Simulation summary

1. beta-indium monoselenide, -1% uniaxial strain along [1-100]: r2SCAN+D3(BJ) (remark: without LO-TO splitting) highest phonon wavenumber at q = 0 (without LO–TO splitting) 230 1/cm; vs measured: unstrained InSe (P63/mmc): highest zone-centre phonon = 227 cm⁻¹ (micro-Raman at room temperature)
2. CdZrGeO5 (space group C2/c): DFT-PBEsol (remark: without LO-TO splitting) highest phonon wavenumber at q = 0 (without LO–TO splitting) 836 1/cm
3. CsRbHCl (space group No. 160), -0.8% biaxial strain in the (0001) plane: hybrid DFT (HSE06) (remark: without LO-TO splitting) highest phonon wavenumber at q = 0 (without LO–TO splitting) 551 1/cm
4. Ta2CrTiMn2 (space group No. 12), on the lattice of Ta2CrMn2Co: PET-OMat-S (machine-learned potential) (remark: without LO-TO splitting) highest phonon wavenumber at q = 0 (without LO–TO splitting) 466 1/cm
5. RbKH2 (space group No. 160): SevenNet-0 (machine-learned potential) (remark: without LO-TO splitting) highest phonon wavenumber at q = 0 (without LO–TO splitting) 655 1/cm
6. Ti3Mg2 (space group No. 166): EAM (force field) (remark: without LO-TO splitting) highest phonon wavenumber at q = 0 (without LO–TO splitting) 319 1/cm
7. LaAgO (space group No. 129): HISS (remark: without LO-TO splitting) highest phonon wavenumber at q = 0 (without LO–TO splitting) 453 1/cm
8. SnPbGe3Si3 (space group Pm), +0.8% biaxial strain in the (001) plane: DFT (r2SCAN) (remark: without LO-TO splitting) highest phonon wavenumber at q = 0 (without LO–TO splitting) 357 1/cm
9. Ba3PbZr2O9 (space group No. 164): DFT-PBEsol (remark: without LO-TO splitting) highest phonon wavenumber at q = 0 (without LO–TO splitting) 772 1/cm
10. Ba4Ge3O10 (space group No. 139), +1.5% uniaxial strain along [110], other dimensions held: rigid-ion Morse (force field) (remark: without LO-TO splitting) highest phonon wavenumber at q = 0 (without LO–TO splitting) 710 1/cm
11. W8NbMo (space group P-1), -4.5% biaxial strain in the (001) plane: DFT (r2SCAN) (remark: without LO-TO splitting) highest phonon wavenumber at q = 0 (without LO–TO splitting) 296 1/cm
12. L12 ZrRh3, +3.6% biaxial strain in the (111) plane, other dimensions held: hybrid DFT (HSE06) (remark: without LO-TO splitting) highest phonon wavenumber at q = 0 (without LO–TO splitting) 194 1/cm
13. ZnH4O2Br2 (space group No. 12): DFT (r2SCAN) (remark: without LO-TO splitting) highest phonon wavenumber at q = 0 (without LO–TO splitting) 3624 1/cm
14. Ti3Zn2Ga (space group No. 65): DFT-PBEsol (remark: without LO-TO splitting) highest phonon wavenumber at q = 0 (without LO–TO splitting) 276 1/cm
15. Ir5Pt (space group Cmmm), +2% biaxial strain in the (001) plane: DFT-PBEsol (remark: without LO-TO splitting) highest phonon wavenumber at q = 0 (without LO–TO splitting) 195 1/cm
16. VNi2Ag (space group P4/mmm): hybrid DFT (HSE06) (remark: without LO-TO splitting) highest phonon wavenumber at q = 0 (without LO–TO splitting) 302 1/cm
17. GaAlAsSb (space group No. 160), +3% shear strain between [11-20] and [0001]: DFT (r2SCAN) (remark: without LO-TO splitting) highest phonon wavenumber at q = 0 (without LO–TO splitting) 365 1/cm
18. NbCrN (space group No. 129): DFT (r2SCAN) (remark: without LO-TO splitting) highest phonon wavenumber at q = 0 (without LO–TO splitting) 573 1/cm
19. Tl2VF6 (space group Fm-3m), +0.8% uniaxial strain along [111]: DFT (r2SCAN) (remark: doubtful: the cells may be in different spin or electronic states, so their differences needn't come from the stated change; without LO-TO splitting) highest phonon wavenumber at q = 0 (without LO–TO splitting) 594 1/cm
20. Sc3S4 (space group No. 139): hybrid DFT (HSE06) (remark: without LO-TO splitting) highest phonon wavenumber at q = 0 (without LO–TO splitting) 327 1/cm
21. NaAg2InCl6 (space group R3), -4.5% biaxial strain in the (0001) plane: DFT (r2SCAN) (remark: without LO-TO splitting) highest phonon wavenumber at q = 0 (without LO–TO splitting) 278 1/cm
22. Cd3HgSTe3 (space group No. 6), at 1.5 GPa: DFT (r2SCAN) (remark: without LO-TO splitting) highest phonon wavenumber at q = 0 (without LO–TO splitting) 255 1/cm
23. V3S2 (space group No. 139): rVV10 (remark: without LO-TO splitting) highest phonon wavenumber at q = 0 (without LO–TO splitting) 391 1/cm
24. SrInAs (space group No. 156): DFT (r2SCAN) (remark: without LO-TO splitting) highest phonon wavenumber at q = 0 (without LO–TO splitting) 169 1/cm